{"formula": "B8 Fe1 Mn1", "sg": "P2/m", "xc": "DFT (PBEsol)", "mean distance from the Fe site to its 12 nearest neighbours [Å]": 2.133}
{"formula": "8H-ZnS", "xc": "HSE06@PBE", "calculated band gap [eV]": 3.4, "experimental value": "band gap 3.83 eV (8H)"}
{"formula": "Co1 Ge1 Pt3 Si3", "sg": "Pm", "case": "under uniaxial strain of +1.5% in the [100] direction", "xc": "DFT (PBE)", "volume [Å³/atom]": 15}
{"formula": "Li1 Mn1 O4 P1", "sg": "P-421m", "xc": "revPBE", "remark": "not the ground state", "magnetic moment [μB/atom]": 0.7}
{"formula": "As1 In4 P3", "sg": "R-3m", "xc": "GFN1-xTB (tight binding)", "volume [Å³/atom]": 20}
{"formula": "Al1 N1", "case": "-0.5% equibiaxial strain in (10-10)", "xc": "MACE-MPA-0 (machine-learned potential)", "volume [Å³/atom]": 11, "experimental value": "unstrained Al1 N1 (P63mc): volume 10.43 Å³/atom (diffraction)"}
{"formula": "Ga2 Li1 Pd1", "sg": "Fm-3m", "case": "at 15 GPa", "xc": "DFT (PBEsol)", "lowest optical phonon at the zone centre (negative if imaginary) [cm⁻¹]": 189.3}
{"formula": "In1 N4 Sc1 Y2", "sg": "R-3m", "case": "+3% (10-10) biaxial strain, out-of-plane dimension fixed", "xc": "DFT (PBE)", "remark": "doubtful", "electron effective mass [m_e]": 0.41}
{"formula": "ZrNbP", "sg": "Pnma", "case": "+1.2% biaxial strain in the (001) plane", "xc": "DFT (PBEsol)", "lattice constant a [Å]": 6.911, "lattice constant b [Å]": 3.583, "lattice constant c [Å]": 8.182, "density [g/cm³]": 7.053, "mean distance to the nearest neighbour [Å]": 2.599, "shortest distance from Nb to its first shell of neighbours [Å]": 2.535, "experimental value": "ZrNbP (Pnma): a = 6.886, b = 3.571, c = 8.337 Å (diffraction, on the paper's own axes)"}
{"formula": "Ge1 O6 Si2", "sg": "C222", "case": "+1.6% [100] uniaxial strain, lateral dimensions fixed", "xc": "DFT (PBE)", "remark": "doubtful", "hole mass (harmonic mean over directions) [m_e]": 2.886, "energy relative to the unstrained cell [meV/atom]": 1.946}
{"formula": "Al1 Ba2 O6 Ta1", "sg": "Fm-3m", "xc": "r2SCAN meta-GGA", "formation energy [eV/atom]": -3.3}
{"formula": "C1 N4 Nb3 Ti2", "sg": "Immm", "case": "+2.4% equibiaxial strain in (010)", "xc": "DFT (PBEsol)", "volume [Å³/atom]": 11}
{"formula": "Te2O3Se3", "sg": "Cmm2", "case": "at 4 GPa", "xc": "r²SCAN+rVV10", "density of states within about 0.2 eV of the Fermi level [states/eV per atom]": 0.580}
{"formula": "Ag1 Ga1 S4 Zn2", "sg": "Pmn21", "case": "cell parameters taken from AgCd2GaS4", "xc": "DFT (PBEsol)", "calculated smallest direct gap [eV]": 1.110}
{"formula": "Ge1 O4 Sn1", "sg": "Cmmm", "case": "+2% (001) biaxial strain, out-of-plane dimension fixed", "xc": "rigid-ion Morse (force field)", "remark": "without LO-TO splitting", "highest zone-center phonon [cm-1]": 860}
{"formula": "La1 O4 Sc1 Sr1", "sg": "I4mm", "xc": "DFT (PBEsol)", "remark": "without LO-TO splitting", "highest zone-center phonon [cm-1]": 628}
{"formula": "Al3 Bi1 O6", "sg": "Pm", "xc": "DFT (PBEsol)", "density [g/cm³]": 4.522, "mean distance to the nearest neighbour [Å]": 1.782, "lattice constant a [Å]": 4.481, "lattice constant b [Å]": 3.148, "lattice constant c [Å]": 10.27, "β of the conventional cell [°]": 101.8}
{"formula": "Ba2TiSnO6", "sg": "Fm-3m", "case": "+2.25% biaxial strain in the (110) plane", "xc": "DFT (PBE)", "energy relative to the unstrained cell [meV/atom]": 12.30, "mean in-plane stress, positive in tension [GPa]": 6.319}
{"formula": "InGaTe2", "sg": "I4/mcm", "xc": "DFT (PBEsol)", "formation energy [eV/atom]": -0.2}
{"formula": "CaPbF4", "sg": "R-3m", "case": "-2% biaxial strain in the (0001) plane", "xc": "HSE06@PBE", "calculated smallest direct gap [eV]": 6.146}
{"formula": "ZrHf3O8", "sg": "Cmmm", "xc": "DFT (PBEsol)", "shear modulus (Hill average) [GPa]": 100.9, "Young's modulus (Hill average) [GPa]": 262.3, "Poisson's ratio (Hill average)": 0.300, "longitudinal speed of sound in a polycrystal [km/s]": 6.514, "transverse speed of sound in a polycrystal [km/s]": 3.480}
{"formula": "C8 Si7 Zr1", "sg": "P3m1", "xc": "PET-OMat-S (machine-learned potential)", "volume [Å³/atom]": 11}
{"formula": "Pb2GaVO6", "sg": "P4/mmm", "xc": "PET-MAD-S 1.6 (machine-learned potential)", "shear modulus (Hill average) [GPa]": 93.67, "Young's modulus (Hill average) [GPa]": 237.6, "elastic constant C11 [GPa]": 277.4, "elastic constant C12 [GPa]": 125.6, "elastic constant C13 [GPa]": 122.3, "elastic constant C33 [GPa]": 245.9}
{"formula": "Cl1 Cu3 S3 Te1", "sg": "R3m", "case": "+1% equibiaxial strain in (11-20)", "xc": "DFT (PBE)", "volume [Å³/atom]": 21, "experimental value": "unstrained Cl1 Cu3 S3 Te1 (R3m): volume 20.34 Å³/atom (293 K, diffraction)"}